{"compound": "Fe4Pt3Pd", "space_group": "Cmmm", "method": "DFT (PBEsol)", "near-Fermi-level density of states (DOS, window half-width ≈ 0.4 eV) [states/eV per atom]": 0.752, "spin polarization ratio near the Fermi energy [%]": -49.33, "maximum spin magnetic moment on a single atom [μB]": 2.965}
{"compound": "chalcostibite CuSbS2", "system": "(010) face, film thickness 9.6 Å", "method": "PBE+D3", "remark": "doubtful: it includes the strain energy of another functional's geometry", "E_surf [J/m2]": 0.50}
{"compound": "Mo2RuIrO8", "space_group": "Cmmm", "system": "neutral O-site vacancy (next to 1 Ir and 2 Mo), 24-atom supercell", "method": "DFT (PBE)", "near-Fermi-level density of states (DOS, window half-width ≈ 0.4 eV) [states/eV per atom]": 0.563}
{"compound": "ordered In0.2Al0.8P0.6As0.4", "space_group": "R3m", "method": "DFT (PBE)", "average electron effective mass [m_0]": 0.35}
{"compound": "WC-type NbN", "system": "neutral O interstitial, supercell of 36 atoms, under niobium-rich conditions", "method": "SevenNet-l3i5 (machine-learned potential)", "formation enthalpy [eV]": 1.02}
{"compound": "fcc Sn", "measured": "Sn (I41/amd): volume 27.06 Å³/atom (298 K, diffraction)", "method": "PET-OMAD-S (machine-learned potential)", "average volume per atom [A^3/atom]": 26.3}
{"compound": "ZrN", "space_group": "I4/mmm", "system": "vanadium replacing Zr, (001)-oriented, in-plane biaxial strain of +3%, 1 of 16 sites doped", "method": "DFT (PBE)", "a-axis length [angstrom]": 3.348, "c [angstrom]": 4.514, "doped-site bond distance d_avg, averaged over the 6 nearest neighbours [angstrom]": 2.302, "change in average atomic volume [%]": -0.604}
{"compound": "Ni3Al2Sb2", "space_group": "Cm", "method": "DFT (PBE)", "near-Fermi-level density of states (DOS, window half-width ≈ 0.2 eV) [states/eV per atom]": 0.422}